When Ni₄Cu (C2/m) is calculated with PBEsol+DMFT, the highest long-lived on-site d-electron moment in the paramagnetic (PM) phase is 0.315 μ_B, the maximum short-time (τ = 0) d-shell moment is 1.032 μ_B and the quasiparticle mass enhancement is 2.266.
When the (1 0 0) surface of SrRuIrGa₂ (I4̄m2) (10.6 Å thick film) is calculated with MS1, the mean density of states in a window of roughly ±0.2 eV centred on EF is 0.667 states/eV per atom.
When neutral C at an interstitial site in YCu₃O₄ (Pm3̄n) (supercell size: 32 atoms) is calculated with r2SCAN meta-GGA, the max. displacement of host atoms is 1.113 angstrom.
We ran PBEsol+SOC on Ti at the Yb position in zircon-type YbVO₄ (1 out of 6) (remark: 4f moments left out) and found that its mean density of states in a window of roughly ±0.4 eV centred on EF is 0.101 states/eV per atom, its net μ_spin per cell is 0.965 μ_B, its largest local spin magnetic moment μ_spin is 0.611 μ_B and its maximum magnitude of the site-projected orbital moment is 0.026 μ_B.
We ran DFT (PBEsol) on Co substituting for Ni (next to 6 Fe and 6 Ni) in Fe2Ni7 (P-31m) (1 in 21) and found that its substitutional energy is 0.08 eV.
When Ga₂BP₃ (P3m1) is calculated with r2SCAN+D3(BJ)-ATM, the cell volume per atom is 17.2 A^3/atom.
We ran r2SCAN meta-GGA on Fe substituting for Ni in Co6PtNi2Al3 (P-1) (1 in 4) (remark: doubtful) and found that its substitutional energy is 0.19 eV.
Experimentally, InAs (F-43m) has a work function of 4.9 eV (single crystal, (110) face, n-type). We ran HSE06 hybrid DFT on the (1 1 0) surface of rock-salt InAs (Fm3̄m) (12.0 Å thick film) and found that its E_vac − EF is 4.80 eV.
We ran DFT (PBEsol) on a neutral vacant N site in Nb₂CN (Cmc2₁) (supercell size: 32 atoms) and found that its mean density of states in a window of roughly ±0.4 eV centred on EF is 0.500 states/eV per atom.
We ran DFT (PBEsol) on the (1 0 1) surface of Ba₂TmCu₃O₆ (P4/mmm) (3.6 Å thick film) and found that its mean nearest-neighbour (NN) spacing is 1.988 angstrom, its slab thickness between the outermost nuclei is 2.385 angstrom and its closest atom–atom distance is 1.734 angstrom.
We ran TASK on a 2D sheet of Bi₂STeI₂ (Pm) (2-layer-thick film) and found that its calculated min. direct gap is 2.196 eV.
We ran DFT-LDA on As at the O position (next to 1 Ti and 2 V) in TiVO₄ (I4₁md) (1 out of 24) and found that its mean density of states in a window of roughly ±0.4 eV centred on EF is 0.389 states/eV per atom, its spin polarisation in the vicinity of the Fermi level is 77.28 %, its net μ_spin per cell is 8.999 μ_B and its largest local spin magnetic moment μ_spin is 1.530 μ_B.
When a neutral vacant Co site (site 2 of 3) in Co₃Ni₄Al₇ (Pm) (supercell size: 28 atoms) is calculated with r2SCAN meta-GGA, the mean density of states in a window of roughly ±0.4 eV centred on EF is 0.494 states/eV per atom.
We ran DFT (PBEsol) on Ni2B2ClF9 (P1) (middle pair) (remark: not the ground state) and found that its calculated highest occupied to lowest unoccupied eigenvalue gap is 0.363 eV.
We ran HSE06 hybrid DFT on Cs at the Ba position in BaYMnS₄ (P2₁/m) (1 out of 4) (remark: doubtful: it includes the strain energy of another functional's geometry) and found that its substitutional energy is 3.46 eV.
We ran RPA@r2SCAN on CoMg₃In (P4/mmm) and found that its ΔEf is 0.23 eV/atom.
When Ru₂CuAl₃ (P4/mmm) is calculated with PET-MAD-S 1.6 (machine-learned potential), the single-crystal elastic constant C44 is 114.5 GPa, the Poisson's ratio (Voigt–Reuss–Hill average) is 0.247, the longitudinal wave velocity of the polycrystalline aggregate is 6.449 km s⁻¹, the aggregate shear-wave velocity VS is 3.738 km s⁻¹ and the elastic Debye temperature θD is 523.3 K.
We ran DFT-LDA on a 2D sheet of CaSn₂S₅ (Pmmn) (3-layer-thick film) and found that its ionization potential (IP) is 6.44 eV.
When neutral Cu on the Pd site (site 1 of 2) in RhPd₄Cu₅ (P4/mmm) (supercell size: 40 atoms) is calculated with r2SCAN meta-GGA, the mean density of states in a window of roughly ±0.4 eV centred on EF is 0.826 states/eV per atom, the spin polarisation in the vicinity of the Fermi level is -21.94 %, the net μ_spin per cell is 5.307 μ_B and the largest local spin magnetic moment μ_spin is 0.962 μ_B.
When Ca at the La position in La₃Pt₂In₃ (P6̄2m) (1 out of 9) is calculated with DFT (PBEsol), the mean density of states in a window of roughly ±0.4 eV centred on EF is 0.638 states/eV per atom.
We ran TM on the (0 0 1) surface of IrRh₂ (I4₁/amd) (22.8 Å thick film) and found that its mean density of states in a window of roughly ±0.2 eV centred on EF is 1.320 states/eV per atom.
We ran revTPSS on CoRhAs₂S₂ (P2₁) (remark: doubtful: it includes the strain energy of another functional's geometry) and found that its enthalpy of mixing ΔH_mix from the P213 end members RhAsS and CoAsS is 14.29 meV atom⁻¹.
When Se at the P position in Mo₃P (I4̄2m) (doped with 12.5% selenium) is calculated with vdW-DF, the mean density of states in a window of roughly ±0.4 eV centred on EF is 0.733 states/eV per atom.
We ran r2SCAN meta-GGA on the (1 0 0) surface of GdPd₂Si (Pnma) (11.0 Å thick film) and found that its total magnetic moment per atom is 1.85 μ_B/atom.
Experiment gives LaVO3 (Pnma) an optical gap of 1.1 eV (at an unstated temperature). We ran DFT (PBEsol) on orthorhombic LaVO₃ (remark: not the ground state) and found that its calculated energy gap is 0.00 eV.
We ran HISS on a neutral vacant Ge site in LaTiGe₃ (P6₃/mmc) (supercell size: 30 atoms) and found that its mean density of states in a window of roughly ±0.4 eV centred on EF is 0.285 states/eV per atom.
We ran DFT (PBEsol) on the (11-20) surface of Co2Pd2Ni (R3m) (7.8 Å film) and found that its mean density of states in a window of roughly ±0.2 eV centred on EF is 1.277 states/eV per atom, its spin polarisation in the vicinity of the Fermi level is -64.56 % and its largest local spin magnetic moment μ_spin is 1.999 μ_B.
We ran mBEEF on BaN3Cl (P21/m) and found that its average electron effective mass is 1.13 m_e.
When Ru at the In position (site 1 of 2) in bixbyite In₂O₃ (Ia3̄) (1 out of 16) is calculated with DFT (PBEsol), the substitutional energy is 2.72 eV.
We ran r2SCAN meta-GGA on a neutral Co vacancy in ScIrCoB2 (I-4m2) (25-atom cell) and found that its average displacement of first-nearest-neighbor atoms away from the defect site is 0.184 angstrom and its max. displacement of host atoms is 0.184 angstrom.
We ran SCAN+rVV10 on Ge at the Al position in VMnFeAl (F4̄3m) (1 out of 8) (remark: doubtful) and found that its mean density of states in a window of roughly ±0.4 eV centred on EF is 0.559 states/eV per atom, its spin polarisation in the vicinity of the Fermi level is -93.94 %, its net μ_spin per cell is 6.999 μ_B and its largest local spin magnetic moment μ_spin is 1.258 μ_B.
We ran r2SCAN meta-GGA on the (1 1 0) surface of Mg₄Sc₅Ni (P4/mmm) (9.0 Å thick film) and found that its E_vac − EF is 3.43 eV.